orthorhombic AgCu₂Bi (#59) by WC -> DOS within ~0.2 eV of E_F 0.349 states/eV per atom
rhombohedral Cd₃Sn₂Se₂Te₃ (#160), using the Pb₃Sn₂Se₂Te₃ cell parameters by MS0 -> DOS within ~0.2 eV of E_F 0.091 states/eV per atom
hexagonal LaAuAl (#189) by r2SCAN meta-GGA -> DOS within ~0.2 eV of E_F 0.438 states/eV per atom
tetragonal YCuBC (#129) by vdW-DF-cx -> DOS within ~0.2 eV of E_F 0.269 states/eV per atom
cubic HfFe₄Pd (#216) by r2SCAN meta-GGA -> DOS within ~0.2 eV of E_F 0.737 states/eV per atom, spin polarization near the Fermi level -67.12 %, largest atomic spin magnetic moment 2.635 μ_B
D03 Fe₃Ge by optB88-vdW -> DOS within ~0.2 eV of E_F 0.793 states/eV per atom, mean carrier speed at the Fermi energy 2.650 10⁵ m/s, spin polarization near the Fermi level -22.53 %, largest atomic spin magnetic moment 2.528 μ_B; vs measured: Fe3Ge (Pm-3m): ordered moment = 2.2 μB (for Fe, by magnetisation measurements)
tetragonal TiAuZn (#99) by r2SCAN+rVV10 -> DOS within ~0.2 eV of E_F 0.528 states/eV per atom, spin polarization near the Fermi level 17.97 %, largest atomic spin magnetic moment 0.807 μ_B
monoclinic SnSi₄Ge₂C (#6), +1% (001) biaxial strain by r2SCAN meta-GGA -> DOS within ~0.2 eV of E_F 0.098 states/eV per atom, E(ε) − E(0) 2.365 meV atom⁻¹, avg. in-plane stress (+ = tension) 1.913 GPa
Mg3Pt2Cu (Cmmm) by AM05 -> DOS within ~0.2 eV of E_F 0.338 states/eV per atom
Hg2GePbBi4 (I-4) by r2SCAN+SOC -> DOS within ~0.2 eV of E_F 0.186 states/eV per atom
SrAgO2 (P4/mmm), -0.8% uniaxial strain along [001] by r2SCAN meta-GGA -> DOS within ~0.2 eV of E_F 0.154 states/eV per atom, mean carrier speed at the Fermi energy 8.353 10⁵ m/s, E(ε) − E(0) 0.405 meV atom⁻¹, applied uniaxial stress (σ > 0 for tension) -1.113 GPa
orthorhombic Ir₅Pt (#65), +1% (001) biaxial strain by HSE06 hybrid DFT -> DOS within ~0.2 eV of E_F 0.822 states/eV per atom, E(ε) − E(0) 5.475 meV atom⁻¹, avg. in-plane stress (+ = tension) 6.017 GPa
orthorhombic AgAl (#63), using the AgSn cell parameters by HSE06 hybrid DFT (remark: doubtful: it relaxed to a cell whose proportions differ from the given one's by over 8%) -> DOS within ~0.2 eV of E_F 0.315 states/eV per atom, mean carrier speed at the Fermi energy 9.988 10⁵ m/s
hexagonal LaCuPb (#186), using the LaAgPb cell parameters by optPBE-vdW -> DOS within ~0.2 eV of E_F 0.200 states/eV per atom
TaCo2In (Fm-3m) by DFT-LDA -> DOS within ~0.2 eV of E_F 0.940 states/eV per atom, mean carrier speed at the Fermi energy 2.127 10⁵ m/s, spin polarization near the Fermi level -15.02 %, largest atomic spin magnetic moment 0.673 μ_B
Sn2S2SeTe (P3m1), -0.5% uniaxial strain along [1-100] by r2SCAN+rVV10 -> DOS within ~0.2 eV of E_F 0.189 states/eV per atom